Calculated properties

Within DFT-r2SCAN, Pb_Nb in barium metaniobate [Pbam, orthorhombic] (dopant: Pb, 12.5%) is found to have a theoretical widest gap near the Fermi level of 2.941 eV and a theoretical gap between filled and empty levels of 0.000 eV. Experimentally, undoped BaNb2O6 (C2221) has a band gap of 3.84 eV (powder, diffuse reflectance). Zn3Hg2CdS6 [P3m1, trigonal] was studied in DFT-HSE06, where its theoretical widest gap near the Fermi level equals 1.381 eV and its theoretical gap between filled and empty levels equals 1.381 eV. Within DFT-HSE06, Nb_Te in Fr4TeO5 [I4, tetragonal] (1 in every 4 substituted) (remark: doubtful: the cell's symmetry or starting geometry may have kept it from a lower structure) is found to have a theoretical widest gap near the Fermi level of 1.591 eV, a theoretical gap between filled and empty levels of 1.177 eV and a largest spin moment on one atom of 0.272 μB. Within DD-r2SCANH, Si_Sn in cadmium metastannate [Pnma, orthorhombic] (1 in every 8 substituted) is found to have a theoretical widest gap near the Fermi level of 3.391 eV and a theoretical gap between filled and empty levels of 3.391 eV. Measurements on undoped CdSnO3 (Pnma) find a band gap of 3.0 eV (powder). TaMg2N3 [C2/c, monoclinic] was studied in DFT-HSE06, where its theoretical widest gap near the Fermi level equals 2.690 eV and its theoretical gap between filled and empty levels equals 2.690 eV. Within r2SCAN+D3(BJ), Na substituting for Sc in B1 ScN (1 in 16) is found to have a theoretical widest gap near the Fermi level of 0.657 eV and a theoretical gap between filled and empty levels of 0.000 eV. In the lab, undoped ScN (Fm-3m) shows a band gap of 0.9 eV. ordered Si0.5Ge0.375Sn0.125 [C2, monoclinic] was studied in PBE0+SOC, where its theoretical widest gap near the Fermi level equals 0.991 eV and its theoretical gap between filled and empty levels equals 0.991 eV. Within DD-PBE0, Sr_Sc in ordered Sc0.2Al0.8N [I-4m2, tetragonal] (1 in every 5 substituted) is found to have a theoretical widest gap near the Fermi level of 2.726 eV, a theoretical gap between filled and empty levels of 0.774 eV, a net spin moment of the cell of 1 μB and a largest spin moment on one atom of 0.145 μB. In the lab, Sc0.2Al0.8N (wurtzite, P63mc) shows a band gap of 5.4 eV (film, optical absorption). Within DFT-HSE06, Na3Ca3InP4 [P63mc] is found to have a theoretical widest gap near the Fermi level of 1.677 eV and a theoretical gap between filled and empty levels of 1.677 eV. P_As (site 2 of 5) in BeAs2 [C2/c, monoclinic] (1 in every 16 substituted) was studied in WC, where its theoretical widest gap near the Fermi level equals 0.393 eV and its theoretical gap between filled and empty levels equals 0.393 eV. ZrHf3S6Se2 [P3m1, trigonal] was studied in TASK, where its theoretical widest gap near the Fermi level equals 1.277 eV and its theoretical gap between filled and empty levels equals 1.277 eV. Neutral Sb_As (site 1 of 4) in Al7As4Sb3 [Cm, monoclinic] (simulation box of 28 atoms) was studied in DFT-HSE06, where its theoretical widest gap near the Fermi level equals 1.424 eV and its theoretical gap between filled and empty levels equals 1.424 eV. Measurements on Al7As4Sb3 (alloy, F-43m) find a band gap of 1.64 eV (film, photocurrent spectrum). Se substituting for S in MgCd3STe3 [P3m1] (1 in 4) was studied in AM05, where its theoretical widest gap near the Fermi level equals 0.821 eV and its theoretical gap between filled and empty levels equals 0.821 eV. In_Zn in CdZn2Te3 [Cmc21, orthorhombic] (dopant: In, 25%) was studied in DFT-r2SCAN, where its theoretical widest gap near the Fermi level equals 0.949 eV and its theoretical gap between filled and empty levels equals 0.000 eV. CdAg2GeS4 [Pmn21, orthorhombic] was studied in DFT-HSE06, where its theoretical widest gap near the Fermi level equals 1.796 eV and its theoretical gap between filled and empty levels equals 1.796 eV. When CdAg2GeS4 (orthorhombic) is measured, the band gap is 2.32 eV. Ca3V2O8 [C2/m] was studied in HISS, where its theoretical widest gap near the Fermi level equals 6.043 eV and its theoretical gap between filled and empty levels equals 6.043 eV. Experiment gives Ca3V2O8 (R3c) an optical gap of 3.5 eV (fundamental absorption boundary, optical absorption). LaKO2 [P63/mmc, hexagonal] was studied in DFT-HSE06, where its theoretical widest gap near the Fermi level equals 5.272 eV and its theoretical gap between filled and empty levels equals 5.272 eV. hexagonal tungstic oxide [P6/mmm, hexagonal] was studied in DD-r2SCANH, where its theoretical widest gap near the Fermi level equals 1.971 eV and its theoretical gap between filled and empty levels equals 1.971 eV. When WO3 (P6/mmm) is measured, the band gap is 2.81 eV (nanostructure, UV-vis diffuse reflectance). Within DFT-HSE06, a neutral N vacancy (site 2 of 2) in Ga4N3P [I-42m] (32-atom cell) (remark: doubtful: the moment doesn't fit the electron count, so bands are partly filled on this k-mesh) is found to have a theoretical widest gap near the Fermi level of 0.288 eV, a theoretical gap between filled and empty levels of 0.000 eV, a net spin moment of the cell of 0.750 μB and a largest spin moment on one atom of 0.066 μB. Bi_Te (next to 2 Cd, 1 Hg and 1 Zn) in Zn2HgCdTe4 [Pm, monoclinic] (1 in every 16 substituted) was studied in DFT-r2SCAN, where its theoretical widest gap near the Fermi level equals 0.543 eV and its theoretical gap between filled and empty levels equals 0.000 eV. Neutral P_Bi in Ga2PBi [I-42d, tetragonal] (simulation box of 32 atoms) was studied in DFT-HSE06, where its theoretical widest gap near the Fermi level equals 0.454 eV and its theoretical gap between filled and empty levels equals 0.454 eV. S_Se (site 2 of 2) in magnesium selenide [Pmmn, orthorhombic] (dopant: S, 4.17%) was studied in TASK, where its theoretical widest gap near the Fermi level equals 5.024 eV and its theoretical gap between filled and empty levels equals 5.024 eV. As measured, undoped MgSe (zincblende, F-43m) has a band gap of 4.0 eV. Within DD-RSH-CAM, Mg_Li in LiH2AsOF6 [Imma, orthorhombic] (1 in every 4 substituted) (remark: doubtful) is found to have a theoretical widest gap near the Fermi level of 5.574 eV. A neutral rubidium antisite on the potassium site in RbK2Bi [Fm-3m] (32-atom supercell) was studied in vdW-DF3-opt1, where its theoretical widest gap near the Fermi level equals 0.412 eV and its theoretical gap between filled and empty levels equals 0.412 eV.